Computed values

NaLiY₂Te₄ in Cm, No. 8 by GGA-PBEsol => mean atomic volume 28.8 Å³ per atom
Pb2NbZrO6 in P4/mmm, on the lattice of Pb2NbTiO6 by GGA-PBE => calculated band gap 0.00 eV
ordered Sc₀.₅In₀.₅N in P6̄m2, No. 187, +3.6% strain along [0001], no Poisson relaxation by GGA-PBEsol => calculated band gap 0.30 eV
Al2NP in P-6m2 by rev-vdW-DF2 => formation enthalpy -0.06 eV/atom
HfMoO5 in Pm, +1.5% biaxial strain in the (001) plane by PW91 => calculated band gap 0.37 eV
Cr₂PbGeI₂, 2D form by GGA-PBEsol => magnetic moment 1.36 μB per atom
ordered Al₀.₂₅In₀.₇₅N in Cm, No. 8, (010) plane strained biaxially by -1.5% by GFN1-xTB (tight binding) => ΔE vs. the undeformed cell 3.075 meV per atom, avg. in-plane stress (+ = tension) -2.060 GPa
ScInSi2O7 in C2, at 6 GPa by mBJ => reciprocal of the direction-averaged inverse hole effective mass 2.598 mₑ
In2Al4NP5 in Cm by HSE => calculated smallest direct gap 0.659 eV
AuInO₂ in P6₃/mmc, No. 194, uniaxial strain ε = +1.2% along [112̄0] by GGA-PBEsol => cell parameter along the c axis 12.30 Å, calculated density 9.679 g/cc, nearest-neighbor distance averaged over all atoms 2.070 Å, minimum first-shell distance around O 2.034 Å, maximum distance from O to its first-shell neighbors 2.190 Å, mean strain normal to the load axis -0.323 %
ScZrCo₂In in Cmmm, No. 65 by PET-OMat-S (machine-learned potential) (remark: without LO-TO splitting) => ω_max(Γ) 221 cm-1
ScAlO₃ in R32, No. 155, R32 chemical order, 88% hetero-pairs by GGA-PBEsol => calculated band gap 4.43 eV
double perovskite Na₂LiAlH₆, uniaxial strain ε = -1% along [110] by GGA-PBEsol => calculated density 1.489 g/cc, nearest-neighbor distance averaged over all atoms 1.921 Å, minimum first-shell distance around Al 1.745 Å, maximum distance from Al to its first-shell neighbors 1.753 Å, mean strain normal to the load axis 0.177 %; vs experiment: unstrained Na2LiAlH6 (Fm-3m): density = 1.405 g/cm³
MnCoPt₆ in Pmm2, No. 25 by r²SCAN => DOS near E_F (about ±0.2 eV) 0.933 states/eV per atom, spin polarisation of the electronic states near the Fermi level -16.30 %, largest local spin magnetic moment μ_spin 3.953 μ_B
CaMg₂PBi in P3m1, No. 156, (112̄0) plane strained biaxially by +3.6% by WC => ΔE vs. the undeformed cell 16.59 meV per atom, avg. in-plane stress (+ = tension) 2.727 GPa
SnSiSSe₃, 2D form by GGA-PBEsol => lowest ω_opt(Γ) (< 0 if imaginary) 87.15 cm-1
VReS₂Se₂, 2D form by GGA-PBEsol => calculated smallest direct gap 1.311 eV
InCu₃O₂ in Pmma, No. 51 by MACE-MPA-0 (machine-learned potential) => mean atomic volume 15.5 Å³ per atom
WS₂, 2D form, under an in-plane biaxial strain of -0.75% by GGA-PBE => ΔE vs. the undeformed cell 1.882 meV per atom, mean in-plane stress (σ_xx + σ_yy)/2 (negative in compression) -1.400 N/m
zinc-blende GaP in F-43m by PBE+D3(BJ) => mean atomic volume 20.7 Å³ per atom; vs experiment: volume = 20.24 Å³/atom (diffraction)
YIn₂N₃ in C2/c, No. 15, (001) plane strained biaxially by -1.5% by PBE0@PBE => calculated smallest direct gap 2.714 eV
CuPt-ordered Ga2PAs in R3m by GFN1-xTB (tight binding) => bulk elastic modulus 63 GPa
wurtzite CdTe in P63mc, +1% biaxial strain in the (0001) plane by Stillinger-Weber (force field) => ΔE vs. the undeformed cell 1.203 meV per atom, avg. in-plane stress (+ = tension) 0.558 GPa
cubic SrTiO₃ by HSEsol => calculated smallest direct gap 3.654 eV; vs experiment: smallest direct gap = 3.75 eV (cubic perovskite, Γ-Γ)